When SZn [No. 186] is calculated with GGA-PBEsol, the cell volume per atom is 19.2 Å^3/atom. Experiment gives it a volume of 19.78 Å³/atom (16-layer polytype, diffraction).
When B$_{3}$Co$_{4}$Fe$_{3}$Lu$_{2}$ [No. 191] is calculated with GGA-PBE, the cell volume per atom is 11.6 Å^3/atom.
We ran GGA-PBE on CuAl [P-6m2] and found that its cell volume per atom is 13.8 Å^3/atom. As measured, CuAl (C2/m) has a volume of 14.03 Å³/atom (diffraction).
We ran GGA-PBEsol on CaCH$_{2}$Se$_{3}$Cl [No. 12] and found that its cell volume per atom is 20.3 Å^3/atom.
We ran PET-OMAD-S (machine-learned potential) on Li4Au2AlPb [R3m] and found that its cell volume per atom is 16.3 Å^3/atom.
We ran r²SCAN on NiAs-type NiTe (-0.5% biaxial strain in the (0001) plane) and found that its cell volume per atom is 18.2 Å^3/atom. In the lab, unstrained NiTe (P63/mmc) shows a volume of 18.45 Å³/atom (diffraction).
We ran GGA-PBEsol on Al$_{3}$C$_{5}$Ta$_{3}$ [No. 194] and found that its cell volume per atom is 11.0 Å^3/atom.
We ran SevenNet-l3i5 (machine-learned potential) on CaF$_{6}$Sr$_{2}$ [No. 71] (at 15 GPa) and found that its cell volume per atom is 13.6 Å^3/atom.